crystal	symmetry	method	average volume per atom [Å³ per atom]	observed
NaBi₃O₄I₂	Amm2	HSE06	21.5	-
BaCa₂₆(O₂)₂₇	I4/mmm	r²SCAN	12.2	-
BaCa2MgSi2O8	P-3	HSE06	12.4	volume 12.38 Å³/atom (diffraction)
Fe₅B₃	I4/mcm	r²SCAN	9.0	-
BaRuGa₃	Pm-3m	PBEsol	22.1	-
CaCdSeS	P3m1	r2SCAN+rVV10	27.9	-
Hf₄N	C2/m	r²SCAN	18.4	-
TiTe₅	Cmcm	r2SCAN+D3	31.8	-
WTe₃O₁₂	R-3c	HSE06	11.9	-
CrSn₁₅Te₁₆	Im-3m	r2SCAN+rVV10	31.1	-
BaRhSn₄	Cmcm	r²SCAN	26.0	-
ZnMnGeO₄	Pnma	r2SCANh	11.6	-